{"compound": "HfTiW2O8", "space_group": "P1", "method": "MACE-MPA-0 (machine-learned potential)", "modulus of rigidity (Hill average) [GPa]": 60.23, "VRH Young's modulus [GPa]": 161.9, "frequency of the highest optical mode at Γ in the computed cell [cm^-1]": 620.3, "energy relative to the composition-weighted average of HfWO4 and TiWO4 in their Pc forms [meV/atom]": 3.340, "Voigt-Reuss-Hill Poisson ratio ν_VRH": 0.344, "polycrystalline longitudinal sound velocity [km s⁻¹]": 5.346}
{"compound": "TaWN2 (1 0 0)", "space_group": "Imm2", "system": "d_slab = 4.4 Å", "method": "vdW-DF", "near-Fermi-level density of states (DOS, window half-width ≈ 0.2 eV) [states/eV per atom]": 0.837}
{"compound": "TaHf5CN5", "space_group": "P3m1", "system": "P substituting for C, 1 in 4", "method": "PBEsol", "near-Fermi-level density of states (DOS, window half-width ≈ 0.4 eV) [states/eV per atom]": 0.295}
{"compound": "TaNO (0 0 1)", "space_group": "C2/m", "system": "d_slab = 19.2 Å", "method": "PBE", "electron affinity (EA) [eV]": 4.25}
{"compound": "Mo2S3Se", "space_group": "P21/m", "system": "sheet, 1 layer", "method": "rev-vdW-DF2", "heat of formation [eV/atom]": -0.88}
{"compound": "GaAl2Sb3", "space_group": "P3m1", "system": "point defect P_Sb (next to 1 Al and 3 Ga), substituted fraction x = 1/12", "method": "PBEsol", "calculated E_gap (HOMO-LUMO) [eV]": 0.173}
{"compound": "TiNbSi4 (0 1 0)", "space_group": "P21/m", "system": "d_slab = 3.6 Å", "method": "r2SCAN+rVV10", "work function Φ [eV]": 4.44}
{"compound": "iron monoboride", "space_group": "Pnma", "method": "LDA (VWN)", "net magnetization [Bohr magnetons per atom]": 0.54, "measured": "net moment = 0.55 μB/atom (from magnetic isotherms, on a polycrystal)"}